Simulation summary

Experimentally, Ni3Sn (P63/mmc) has a volume of 12.89 Å³/atom (diffraction). Within MS0, Ni3Sn in P63/mmc is found to have an average volume per atom of 12.3 Å³/atom.
Ba2O6SbTl in No. 87 (at 12 GPa) was studied in HSE06, where its average volume per atom equals 13.7 Å³/atom.
GeIrSiTi in No. 99 (fixed RuIrGeSi cell) was studied in PBEsol, where its theoretical electronic band gap equals 0.00 eV.
Within PET-OMat-S (machine-learned potential), W3Mo3Al2C4 in P-3m1 is found to have an average volume per atom of 12.5 Å³/atom.
W4Ti2C3Si3 in P3m1 was studied in HSE06, where its E_f equals -0.17 eV atom⁻¹.
Within WC+SOC, MgScZnPt in P4mm is found to have a N(E) within ~0.2 eV of EF of 0.526 states/eV per atom.
Nb6C3N in R3 was studied in OFR2, where its theoretical electronic band gap equals 0.00 eV.
In experiments on unstrained CdS (P63mc), the static permittivity is 8.9 (300 K). Within r2SCAN, wurtzite CdS in P63mc (+1% uniaxial strain along [0001]) is found to have a low-frequency dielectric constant of 9.0.
Within r2SCAN, AlCuPtTa in No. 216 is found to have a ρ of 12.93 g/cm^3, a mean nearest-neighbour distance of 2.690 Å, a unit-cell edge length a of 6.211 Å and an average distance from the Ta site to its 8 nearest neighbors of 2.690 Å.
Within r2SCAN, AgCu2W in No. 123 (fixed WPd2Ag cell) is found to have a N(E) within ~0.2 eV of EF of 0.523 states/eV per atom, a Fermi-surface average of vF of 4.736 10⁵ m/s, a free-carrier plasma energy averaged over all directions of 5.431 eV, a basal-plane Drude plasma energy ħω_p of 6.024 eV, a Drude ħω_p (c-axis component) of 3.989 eV and a bulk resistivity × MFP, directional mean of 11.21 10⁻¹⁶ Ω m².
MnPt2Ta in No. 69 was studied in HSEsol, where its N(E) within ~0.4 eV of EF equals 0.410 states/eV per atom, its spin polarization near the Fermi level equals -45.12 % and its largest on-site spin moment equals 4.001 Bohr magnetons.
InN4ScY2 in No. 25 (ε_[001] = -2.4%, uniaxial) was studied in PBEsol, where its average volume per atom equals 12.9 Å³/atom.
Within PET-OMat-S (machine-learned potential), Cs2HgSe4Si in No. 121 is found to have a G_Hill of 4.20 GPa, a VRH Young's modulus of 11.66 GPa, an elastic stiffness coefficient c11 of 28.24 GPa, an elastic stiffness coefficient c12 of 11.03 GPa, an elastic stiffness coefficient c13 of 3.93 GPa and an elastic stiffness coefficient c33 of 67.55 GPa.
AgHg2InSe4 in No. 121 was studied in HSE06, where its theoretical electronic band gap equals 0.38 eV.
Cu2TaW in No. 6 was studied in EAM (force field) (remark: without LO-TO splitting), where its highest-frequency Γ mode without LO–TO splitting equals 232 cm⁻¹.
Within r2SCAN, NbPd8Ta3 in No. 12 is found to have a N(E) within ~0.4 eV of EF of 0.573 states/eV per atom, a highest zone-center phonon frequency of the computed cell of 211.4 cm⁻¹ and a ΔE_mix vs. Immm TaPd2 and Immm NbPd2 of 0.143 meV atom⁻¹.
Within PBEsol+DMFT, BaCo2Ga2Sn4Sr in No. 38 (fixed BaSrPt2Ga2Sn4 cell) is found to have a largest local d moment surviving at long times in the paramagnet of 0.275 Bohr magnetons, an instantaneous d-shell moment (maximum over sites) of 1.401 Bohr magnetons and a quasiparticle mass enhancement of 1.296.
Within rev-vdW-DF2, Ti5Pt in Cmmm is found to have a N(E) within ~0.2 eV of EF of 1.285 states/eV per atom.
Within MS1, In2O11Si3Sn in No. 1 is found to have a CBM effective mass of 0.50 m_0.
Within r2SCAN+D3(BJ), B6Sb5P in P31m is found to have an E_f of 0.21 eV atom⁻¹.
Cd2Mg2S3Se in No. 25 (at 2 GPa) was studied in r2SCAN, where its unit-cell edge length a equals 4.093 Å, its lattice constant b equals 4.102 Å, its lattice parameter c equals 11.45 Å, its ρ equals 3.875 g/cm^3, its mean nearest-neighbour distance equals 2.467 Å and its minimum first-shell coordination distance d_min of Se equals 2.526 Å.
Measurements on Cd0.5Zn0.5S0.5Se0.5 (wurtzite, P63mc) find a band gap of 2.43 eV (film, 300 K, optical transmission). CdSSeZn in No. 115 was studied in HSE06, where its theoretical Eg^dir equals 2.062 eV.
Ag2CdS4Sn in No. 6 was studied in LDA, where its average volume per atom equals 23.3 Å³/atom.
As measured, unstrained Fe3O4 (cubic spinel (above Verwey transition), Fd-3m) has a highest zone-centre phonon of 670 cm⁻¹ (single crystal, 150 K, polarized Raman scattering). Within PBEsol, magnetite (Fe3O4) (ε_[001] = -3%, uniaxial) (remark: doubtful; without LO-TO splitting) is found to have a highest-frequency Γ mode without LO–TO splitting of 631 cm⁻¹.